Simulation summary

Within r2SCAN+rVV10, Co1 Sn1 Y1 [Pnma, No. 62] is found to have an average volume per atom of 21 Å^3/atom.
Within r2SCAN+rVV10, Ca1 F6 Sn1 [R-3, No. 148] is found to have an average volume per atom of 15 Å^3/atom.
Within r2SCAN, N4 Sc5 Zr1 [P-3m1, No. 164] is found to have an average volume per atom of 14 Å^3/atom.
Within r2SCAN0, Lu8 O24 Sc1 Y7 [P-3m1, No. 164] is found to have an average volume per atom of 14 Å^3/atom.
Within r2SCAN, Ag1 In3 P2 Te2 [Cm, No. 8] is found to have an average volume per atom of 30 Å^3/atom.
Within r2SCAN+rVV10, La5 O2 Zn2 [Ima2, No. 46] is found to have an average volume per atom of 26 Å^3/atom.
Within r2SCAN, elemental iron (Fe) [Im-3m, No. 229] (without spin polarization) is found to have an average volume per atom of 10 Å^3/atom. In the lab, Fe (Im-3m) shows a volume of 11.78 Å³/atom (diffraction).
Nb4 O13 Tl4 [F-43m, No. 216] was studied in r2SCAN+rVV10, where its average volume per atom equals 14 Å^3/atom.